Calculated properties

| Formula | Symmetry | System | Method | Remark | Result | observed |
|---|---|---|---|---|---|---|
| ordered GeS1.4Se0.6 | - | 2D sheet | PBEsol | doubtful | conduction band minimum below the vacuum level 5.7 eV | - |
| ZnCuMg | Imma | - | PBE | - | electronic DOS in a window of about ±0.4 eV centered on the Fermi energy 0.255 states/eV per atom | - |
| SmAgCu4 | F-43m | Pd substituting for Ag, 1 in 4 | PBEsol | not the ground state | substitution energy -0.6 eV | - |
| Si3Ge5 | P-43m | - | r2SCAN | - | mean atomic volume 22 A^3/atom | - |
| AgLi | - | film, in (110) orientation,, about 11 Å thick | PW91 | - | workfunction 3.5 eV | - |
| Hf2CSn MAX phase | - | Va_Hf^0 center, 32-atom cell, from the pure elements | PW91 | doubtful: it includes the strain energy of another functional's geometry | ΔEf 3.5 eV | - |
| MoW2TaS8 | P-6m2 | As_S center (site 4 of 4), 1 in 24 | vdW-DF2 | - | electronic DOS in a window of about ±0.4 eV centered on the Fermi energy 0.210 states/eV per atom | - |
| TiSn2Se6 | C2/m | sheet, 2 layers | r2SCAN | - | workfunction 5.8 eV | - |
| MgBe2Pb2S5 | C2/m | - | PET-OMAD-S (machine-learned potential) | - | mean atomic volume 23 A^3/atom | - |
| Al3Sc2YN6 | P2/m | - | PET-MAD-S 1.6 (machine-learned potential) | - | Debye temperature from elastic constants 834.4 K | - |
| ordered MoS0.5Se1.5 | Cm | 2D sheet, 1 layer | HSE06@PBE | doubtful | ionisation energy 5.4 eV | - |
| TiN (10-10) | P63/mmc | 10.1 Å film | PBEsol | - | workfunction 3.3 eV | TiN (Fm-3m): work function = 3.75 eV |
| PbS | - | film, in (001) orientation,, about 15 Å thick, with Sn for the outermost Pb | r2SCAN | - | conduction band minimum below the vacuum level 3.9 eV | - |
| SnSb | Immm | - | LDA | - | mean atomic volume 28 A^3/atom | SnSb (Fm-3m): volume = 28.79 Å³/atom (diffraction) |
| MnP-type NiSi (100) | Pnma | 7.6 Å film | LDA | - | average nearest-neighbor distance ⟨dNN⟩ 2.247 angstrom; z_max − z_min of the slab's atomic positions 6.596 angstrom; smallest interatomic separation 2.213 angstrom | - |
| rock-salt NaBr | Fm-3m | - | PBEsol | - | mean atomic volume 26 A^3/atom | volume = 26.64 Å³/atom (diffraction) |
| Fe4Ni | Fmmm | - | PBEsol | - | mean atomic volume 11 A^3/atom | - |
| tetragonal WSi2 | I4/mmm | (100) surface, 8.1 Å film | optB88-vdW | doubtful: it includes the strain energy of another functional's geometry | γ_surf 2.8 J m-2 | - |
| ScHfN2 | P4/mmm | - | LDA | - | electronic DOS in a window of about ±0.4 eV centered on the Fermi energy 0.197 states/eV per atom; largest normal-mode wavenumber at the simulation cell's Brillouin-zone center 533.6 cm-1 | - |
| β-InSe | P63/mmc | - | PBE+D3(BJ) | - | calculated direct gap Eg,dir 0.396 eV | band gap = 1.34 eV (as the energy of the lowest free exciton, at 17 K, by optical absorption, on a single crystal) |
| NiNbSi | F-43m | - | r2SCAN | - | electronic DOS in a window of about ±0.2 eV centered on the Fermi energy 0.870 states/eV per atom; mean Fermi velocity ⟨vF⟩ 3.312 10⁵ m/s | - |
| HgCdSTe (11-20) | R3m | 6.6 Å film | PBEsol | - | conduction band minimum below the vacuum level 4.4 eV | - |
| CrMoW2N4 | Cm | - | SevenNet-l3i5 (machine-learned potential) | - | lowest zone-center optical phonon frequency (negative if imaginary) 69.72 cm-1 | - |
| rock-salt ZnO | Fm-3m | (110) surface, 6.1 Å film | PW91 | doubtful: it includes the strain energy of another functional's geometry | γ_surf 1.3 J m-2 | - |